1. MnAu2 [#71]: MACE-MPA-0 (machine-learned potential) lowest zone-center optical phonon frequency (negative if imaginary) 95.47 cm⁻¹
2. Ga3B4P7 [#160]: DFT (PBEsol) atomic volume 15 Å³/atom
3. Ti3Mo2Si3C8 [#156]: PET-OMAD-S (machine-learned potential) K0 189 GPa
4. Ga3AlPAs3 [Pmm2], -3% biaxial strain in the (001) plane: PET-OMAD-S (machine-learned potential) strain-induced change in total energy 13.62 meV per atom, mean biaxial stress (tension positive) -3.422 GPa
5. HgTe (mercury telluride) [#136], +1% isotropic strain within the (001) plane: DFT (PBEsol) (remark: without LO-TO splitting) top zone-centre optical mode 136 cm⁻¹; vs observed: HgTe (zinc blende, F-43m): highest zone-centre phonon = 116 cm⁻¹ (film, 1.5 K, resonant Raman scattering)
6. CaCl4 [#2], in the unit cell of SrCl4: r2SCAN meta-GGA average nearest-neighbor distance 2.488 Å, mean bond length between the Ca site and its 7 nearest neighbours 2.883 Å
7. GaBr2I [#194]: PET-OMat-S (machine-learned potential) atomic volume 43 Å³/atom
8. InGa3As2Sb2 [Amm2], at 4 GPa: B3LYP+SOC (remark: doubtful: the run may have ended in a false, metastable or unconverged electronic or spin state) theoretical minimum direct energy gap 0.532 eV
9. TiPt3S8 [P-3m1]: rVV10 lowest zone-center optical phonon frequency (negative if imaginary) 23.57 cm⁻¹
10. Cu3In2 [#164]: MACE-MPA-0 (machine-learned potential) formation energy 0.0 eV atom⁻¹
11. ZnSiN2 [R3m]: r²SCAN+D3(BJ) atomic volume 10 Å³/atom
12. Zr2MnRh [#123]: r2SCAN meta-GGA density of states within about 0.4 eV of the Fermi energy 0.385 states/eV per atom
13. BeHg2Zn2Se5 [#119], uniaxial strain ε = +1.2% along [100]: r2SCAN meta-GGA strain-induced change in total energy 0.711 meV per atom, uniaxial tensile stress (negative in compression) 0.787 GPa
14. ordered LiSrBr0.5Cl2.5 [#1]: AM05 average electron effective mass 0.40 m0
15. NiAuSn [#139]: LAK density of states within about 0.2 eV of the Fermi energy 0.635 states/eV per atom
16. MgAgPdAu [#47]: rMS-RPBEl formation energy -0.5 eV atom⁻¹